Simulation summary

skutterudite Fe4CeP12 by r2SCAN-L -> cell volume per atom 14.0 A^3/atom
Cs3Bi2Br9 (P-3m1) by rVV10 -> cell volume per atom 38.4 A^3/atom; vs observed: volume 38.79 Å³/atom (diffraction)
B1 AgF by OFR2 -> cell volume per atom 14.6 A^3/atom; vs observed: volume 14.89 Å³/atom (diffraction)
CaAl2Si2O7(OH)2·H2O (#63) by r²SCAN -> cell volume per atom 8.9 A^3/atom; vs observed: volume 8.89 Å³/atom (296 K, diffraction)
tetragonal BaC2 (#139) by revPBE -> cell volume per atom 24.0 A^3/atom
Zr2Ba3S7 (#136) by r2SCAN+D4 -> cell volume per atom 26.7 A^3/atom; vs observed: volume 26.32 Å³/atom (153 K, diffraction)
H3PO4 (#14) by PBE -> cell volume per atom 11.5 A^3/atom; vs observed: volume 10.02 Å³/atom (diffraction)
B19 PtTi by BLYP -> cell volume per atom 16.4 A^3/atom; vs observed: PtTi (Pm-3m): volume 16.26 Å³/atom (diffraction)
Tl2O (#166) by r2SCAN+rVV10 -> cell volume per atom 22.6 A^3/atom; vs observed: volume 22.51 Å³/atom (diffraction)
Hg3Cs2S4 (#72) by PBE -> cell volume per atom 31.4 A^3/atom; vs observed: volume 29.19 Å³/atom (293 K, diffraction)
NbInSr2O6 (#14) by PBEsol -> cell volume per atom 13.3 A^3/atom; vs observed: volume 13.35 Å³/atom (diffraction)
SiI4 (#205) by r²SCAN -> cell volume per atom 46.6 A^3/atom; vs observed: volume 42.98 Å³/atom (diffraction)
BaGa2Si2O8 (C2/c) by revPBE+D3 -> cell volume per atom 15.0 A^3/atom; vs observed: volume 14.66 Å³/atom (diffraction)
LaIr2 (Fd-3m) by RPBE -> cell volume per atom 19.6 A^3/atom; vs observed: volume 18.92 Å³/atom (diffraction)
Bi2Ca (#63) by r²SCAN -> cell volume per atom 31.3 A^3/atom; vs observed: volume 30.82 Å³/atom (diffraction)
Al2Li3 (#166) by HSE06 -> cell volume per atom 16.1 A^3/atom
ZnNa2Ge2Se6 (#140) by HSE06 -> cell volume per atom 27.1 A^3/atom; vs observed: volume 25.62 Å³/atom (293 K, diffraction)
VErO4 (#141) by PBEsol -> cell volume per atom 12.8 A^3/atom; vs observed: volume 13.17 Å³/atom (diffraction)
Cu2Sb (#129) by PET-MAD (a learned potential that was trained on r2SCAN), at its own relaxed structure and not DFT's -> cell volume per atom 16.1 A^3/atom; vs observed: volume 16.28 Å³/atom (diffraction)
InTi2C (#194) by BEEF-vdW -> cell volume per atom 15.2 A^3/atom
beta-Pt3Nb by r2SCAN0 -> cell volume per atom 15.3 A^3/atom; vs observed: volume 15.35 Å³/atom (diffraction)
FeBr2 (#164) by rev-vdW-DF2 -> cell volume per atom 24.1 A^3/atom; vs observed: volume 25.63 Å³/atom (293 K, diffraction)
Magnéli phase W18O49 by LDA -> cell volume per atom 12.9 A^3/atom; vs observed: volume 13.16 Å³/atom (diffraction)
Tl3PS4 (#62) by PBE0 -> cell volume per atom 28.9 A^3/atom; vs observed: volume 26.53 Å³/atom (diffraction)